When a neutral Li vacancy in LiHg2Bi [Fm-3m] (32-atom cell, from the pure elements) is calculated with GGA-PBEsol, the formation energy is 1.1 eV. When a neutral silicon vacancy in O7ScSi2Y [#5] (33-atom supercell, referenced to the pure elements) is calculated with r²SCAN (remark: doubtful: the run may have ended in a false, metastable or unconverged electronic or spin state), the formation energy is 15.9 eV. When the (11-20) surface of AsBiNi2 [#187] (7.6 Å slab) is calculated with GGA-PBEsol, the E_vac − EF is 4.6 eV. We ran GGA-PBE on the (010) surface of magnesium cadmium zinc telluride (MgCdZn2Te4) [#8] (6.7 Å slab) and found that its mean nearest-neighbour (NN) spacing is 2.681 Å, its geometric slab thickness excluding atomic radii is 4.932 Å and its shortest interatomic contact is 2.609 Å. When a germanium substitutional on gallium (site 4 of 4) in indium gallium nitride (InGa2N3) [#156] (25% Ge-doped) is calculated with GGA-PBEsol, the a-axis lattice constant is 3.312 Å, the lattice constant c is 16.28 Å, the average nearest-neighbor distance at the 4-coordinate dopant site is 1.968 Å and the relative change in volume per atom is 1.529 %. When a potassium substitutional on cesium in intermetallic CsRb3 [#225] (site fraction 1/8) is calculated with GGA-PBEsol, the substitution energy E_sub is 0.0 eV. When platinum palladium silicide (PtPdSi2) [#11] is calculated with GGA-PBE, the formation energy from the elements is -0.6 eV atom⁻¹. We ran r²SCAN on a neutral calcium vacancy in calcium copper phosphide (CaCuP) [#194] (24-atom supercell, referenced to the pure elements) and found that its formation energy is 3.7 eV. When TiTaO4 [P21/c] is calculated with LDA+U, the net spin moment is 0.2 μ_B/atom. We ran HSE06@PBE on magnesium cadmium telluride (MgCdTe2) [#160] (-2% biaxial epitaxial strain on (0001), i.e. {111} referred to the cubic parent cell) and found that its calculated width of the largest electronic gap close to EF is 2.206 eV and its calculated occupied-unoccupied gap is 2.206 eV. When the (100) surface of BaCdFP [#129] (10.9 Å slab) is calculated with r²SCAN, the calculated direct band gap is 1.411 eV. When the (11-20) surface of WC-type NbN [P-6m2] (7.4 Å film) is calculated with vdW-DF, the average DOS within approximately ±0.2 eV of the Fermi level is 0.571 states/eV per atom. When the (111) surface of Ag [#225] (16.4 Å slab) is calculated with GGA-PBE, the E_vac − EF is 4.4 eV. Measurements on the (111) surface of Ag (Fm-3m) find a work function of 4.62 eV (fcc, (111) face, 295 K, UPS secondary electron cut-off). When the (100) surface of sodium magnesium chloride (Na2MgCl4) [#55] (13.7 Å slab) is calculated with HSE06@PBE, the ionization potential (IP) is 7.8 eV. We ran HSE06@PBE on the (001) surface of rutile HfO2 [P42/mnm] (4.8 Å film) and found that its calculated band gap Eg is 4.1 eV. As measured, bulk HfO2 (amorphous) has a band gap of 5.7 eV (electron energy loss spectroscopy). When a neutral selenium-on-tungsten antisite defect (next to 6 S) in S3SeW2 [#156] (24 atoms/cell) is calculated with HSE06@PBE (remark: doubtful), the calculated occupied-unoccupied gap is 0.555 eV. When a neutral nitrogen vacancy in Ge3N4 [#220] (28 atoms/cell) is calculated with HSE (remark: doubtful), the calculated width of the largest electronic gap close to EF is 1.653 eV and the net spin magnetization integrated over the cell is 1 μB. We ran r²SCAN on a neutral phosphorus vacancy in AsGa3P2 [#119] (30-atom supercell, referenced to the pure elements) (remark: doubtful: it includes the strain energy of another functional's geometry) and found that its formation energy is 3.9 eV. We ran mBJ on a manganese substitutional on zinc in magnesium zinc oxide (MgZn2O3) [#44] (site fraction 1/10) (remark: doubtful) and found that its calculated width of the largest electronic gap close to EF is 1.911 eV. When MgZn2O3 (alloy, P63mc) is measured, the band gap is 3.99 eV (film, optical transmission). We ran PET-OMat-S (machine-learned potential) on the (11-20) surface of wurtzite InN [#186] (7.2 Å slab) and found that its surface energy γ is 1.3 J/m2. We ran GGA-PBEsol on the (110) surface of chalcopyrite CuInSe2 [#122] (8.1 Å slab) and found that its electron affinity (EA) is 4.4 eV. As measured, CuInSe2 (I-42d) has an electron affinity of 4.58 eV. When the (100) surface of TiNiGe [Pnma] (6.1 Å film) is calculated with LDA, the E_vac − EF is 3.2 eV. We ran GGA-PBEsol on indium scandium gallium nitride (InScGaN3) [#8] and found that its atomic volume is 14 Å^3/atom. When Heusler AlFe2V is calculated with PW91, the average DOS within approximately ±0.4 eV of the Fermi level is 0.287 states/eV per atom.